With PBEsol, we obtain for InGaPSb (R3m) (remark: doubtful: it includes the strain energy of another functional's geometry) a formation energy of -0.05 eV/atom.
With MACE-MPA-0 (machine-learned potential), we obtain for TaNb2AsP2 (Cm) a formation energy of -0.83 eV/atom.
With r²SCAN, we obtain for Mg3Al2O6 (R3m) (remark: doubtful: it includes the strain energy of another functional's geometry) a formation energy of -3.05 eV/atom.
Calculations on indium aluminum gallium nitride (InAlGaN<sub>3</sub>) (Cm, no. 8) with PBEsol (remark: doubtful: it includes the strain energy of another functional's geometry) yield a formation energy of -0.62 eV/atom.
With r²SCAN, we obtain for zirconium tantalum carbide (ZrTa<sub>4</sub>C<sub>5</sub>) (R-3m, no. 166) (remark: doubtful: it includes the strain energy of another functional's geometry) a formation energy of -0.81 eV/atom.
With LAK, we obtain for magnesium cadmium mercury telluride (Mg<sub>2</sub>Cd<sub>3</sub>HgTe<sub>6</sub>) (C2, no. 5) (remark: doubtful: it includes the strain energy of another functional's geometry) a formation energy of -0.62 eV/atom.
When CoSi2 (Fm-3m) is measured, the formation enthalpy is -0.356 eV/atom (298 K). With PW91, we obtain for fluorite-type cobalt disilicide (Fm-3m, no. 225) (remark: doubtful: it includes the strain energy of another functional's geometry) a formation energy of -0.45 eV/atom.
With r²SCAN, we obtain for zinc cadmium oxide (ZnCdO<sub>2</sub>) (P4/mmm, no. 123) a formation energy of -1.28 eV/atom.
With r²SCAN, we obtain for Si<sub>2</sub>As<sub>3</sub>PO<sub>14</sub> (P1, no. 1) (remark: doubtful: it includes the strain energy of another functional's geometry) a formation energy of -1.77 eV/atom.
With PBEsol+D3(BJ), we obtain for Ca<sub>3</sub>GeO (Imma, no. 74) (remark: doubtful: it includes the strain energy of another functional's geometry) a formation energy of -1.76 eV/atom.
With PBE+D3(BJ), we obtain for Na6SO5 (P3) (remark: doubtful: it includes the strain energy of another functional's geometry) a formation energy of -1.12 eV/atom.
Calculations on scandium indium nitride (Sc<sub>2</sub>InN<sub>3</sub>) (P-3m1, no. 164) with PET-OMat-S+D3(BJ) (machine-learned potential) yield a formation energy of -1.36 eV/atom.
With PBEsol, we obtain for Nb<sub>2</sub>Cd<sub>3</sub>Sb<sub>2</sub>P<sub>2</sub> (Cmm2, no. 35) a formation energy of 0.10 eV/atom.
When AlRu (Pm-3m) is measured, the formation enthalpy is -124.1 kJ/mol (powder, direct synthesis calorimetry). With PBE, we obtain for B2 AlRu (Pm-3m, no. 221) a formation energy of -0.64 eV/atom.
Calculations on LaYO<sub>3</sub> (lanthanum yttrium oxide) (P3m1, no. 156) with PBE (remark: doubtful: it includes the strain energy of another functional's geometry) yield a formation energy of -3.38 eV/atom.
With PET-MAD-S 1.6+D3(BJ) (machine-learned potential), we obtain for Sb2SSeTe (R3m) a formation energy of -0.25 eV/atom.
With PBEsol, we obtain for CoAgAl2 (P4/mmm) a formation energy of -0.34 eV/atom.
With r²SCAN, we obtain for Hf2CN (C2/m) (remark: doubtful: it includes the strain energy of another functional's geometry) a formation energy of -1.45 eV/atom.
In experiments on Rb2O (antifluorite, Fm-3m), the formation enthalpy is -330 kJ/mol, or -1.14 eV/atom (298 K). Calculations on Rb<sub>2</sub>O (rubidium monoxide) (R-3m, no. 166) with r²SCAN (remark: doubtful: it includes the strain energy of another functional's geometry) yield a formation energy of -1.04 eV/atom.
Calculations on hafnium zirconium nitride (HfZr<sub>2</sub>N<sub>3</sub>) (Immm, no. 71) with vdW-DF-cx (remark: doubtful: it includes the strain energy of another functional's geometry) yield a formation energy of -2.20 eV/atom.
Measurements on NbSi2 (P6422) find a formation enthalpy of -161 kJ/mol (give or take 0.017, at 298 K). With PBE, we obtain for C40 niobium disilicide a formation energy of -0.56 eV/atom.
With vdW-DF-C09, we obtain for MoGeSi (I4mm, no. 107) (remark: doubtful: it includes the strain energy of another functional's geometry) a formation energy of -0.32 eV/atom.
With PET-OMat-S (machine-learned potential), we obtain for AlBN<sub>2</sub> (R3m, no. 160) a formation energy of -1.02 eV/atom.
With r2SCAN+D3(BJ), we obtain for CdSnO3 (R32) (remark: doubtful: it includes the strain energy of another functional's geometry) a formation energy of -1.68 eV/atom.